Calculations on rhombohedral elemental sulfur (No. 148) with PBE0 (remark: it relaxed far from the starting structure) yield a computed direct gap E_g^dir of 4.63 eV.
With r2SCAN, we obtain for B2 GaNi an enthalpy of formation of -0.36 eV/atom. Measurements on it find a formation enthalpy of -89.81 kJ/mol (powder, 298 K, direct synthesis calorimetry).
With vdW-DF3-opt2, we obtain for B20 manganese silicide (No. 198) an enthalpy of formation of -0.47 eV/atom. In experiments on it, the formation enthalpy is -60 kJ/mol.
Calculations on AlB2-type NbB2 (P6/mmm) with PBE0 yield an average volume per atom of 9.1 Å³/atom.
With revPBE+D3, we obtain for A15 niobium-three-tin a lattice parameter a of 5.221 Å. Experimentally, Nb3Sn (Pm-3n) has a = 5.293 Å (cubic A15, 300 K, X-ray powder diffraction).
With B3LYP, we obtain for GdPd3 (Pm-3m) a lattice parameter a of 4.195 Å. As measured, it has a = 4.08 Å (diffraction).
With r²SCAN0, we obtain for wurtzite CdSe (P63mc) a stiffness matrix element C33 of 86.2 GPa, a stiffness matrix element C44 of 14.1 GPa and a stiffness matrix element C66 of 15.7 GPa. As measured, it has a C33 of 84.51 GPa (wurtzite, single crystal, 298 K, adiabatic), a C44 of 13.4 GPa and a C66 of 14.3 GPa.
With revPBE+D3, we obtain for orthorhombic calcium metatantalate a total (electronic + ionic) dielectric constant of 43.0. Experiment gives CaTa2O6 (phase not stated) a static permittivity of 21.2 (ceramic, sintered at 1600 C).
Calculations on lithium calcium aluminium fluoride (LiCAF) with LDA yield an incompressibility of 82 GPa.
With r²SCAN0, we obtain for calcite (calcium carbonate) a stiffness matrix element C33 of 92.5 GPa, a stiffness matrix element C44 of 37.9 GPa and a stiffness matrix element C66 of 49.3 GPa. In the lab, CaCO3 (R-3c) shows a C33 of 84 GPa (calcite), a C44 of 33.5 GPa (calcite) and a C66 of 43.3 GPa (calcite, single crystal).
Calculations on C14 Mn2Sc with BEEF-vdW, with its ensemble's spread yield an enthalpy of formation of -0.15 eV/atom.
Calculations on cubic EuO (europous oxide) (No. 225) with PBEsol yield an average volume per atom of 15.3 Å³/atom. In the lab, it shows a volume of 17.01 Å³/atom (diffraction).
With PBE0, we obtain for tetragonal Ag2Y (No. 139) an average volume per atom of 21.5 Å³/atom.
Calculations on chalcopyrite copper indium disulfide with r2SCAN (remark: the highest of several in any direction) yield a long-wavelength LO phonon frequency ω_LO of 339 1/cm.
With r2SCAN, we obtain for tetragonal SrO2 (strontium dioxide) (No. 139) an average volume per atom of 13.9 Å³/atom. In experiments on it, the volume is 13.76 Å³/atom (diffraction).
Calculations on monoclinic Na2Zn3Se4O12 (No. 15) with AM05 yield a lattice parameter a of 12.618 Å, a cell length b of 6.704 Å, a unit-cell edge length c of 14.803 Å and a lattice parameter β of 89.83 deg.